Within r2SCAN, KLi₂Be₃P₃ in P2₁/m, monoclinic is found to have a computed Eg (direct) of 1.74 eV. Within HSE06+D3, Bi₂HgO₂Se₂ in C2/m, monoclinic is found to have a computed Eg (direct) of 2.45 eV, a ρ_calc of 9.38 g/cm3 and an energy relative to competing phases of 39 meV/atom. Within r²SCAN+U, VBO₄ in I-4, tetragonal (spin-unpolarized) is found to have a computed Eg (direct) of 3.34 eV. Within HSE06, Na₂Ni₃S₄ in Fmmm, orthorhombic is found to have a computed Eg (direct) of 1.97 eV. Within r²SCAN+U, double perovskite Ba₂CoWO₆ is found to have a computed Eg (direct) of 2.93 eV. CdI₂ in R3m, rhombohedral was studied in r²SCAN+rVV10, where its computed Eg (direct) equals 2.84 eV. In experiments on CdI2 (P63mc), the smallest direct gap is 3.8 eV (at an unstated temperature, by optical reflectivity, on a single crystal). Tl₅Se₂Br in I4/mcm, tetragonal was studied in HSE06+D3, where its computed Eg (direct) equals 0.34 eV, its ρ_calc equals 9.04 g/cm3 and its energy relative to competing phases equals -12 meV/atom. Within r²SCAN+rVV10, wülfingite (Zn(OH)₂) is found to have a computed Eg (direct) of 3.34 eV.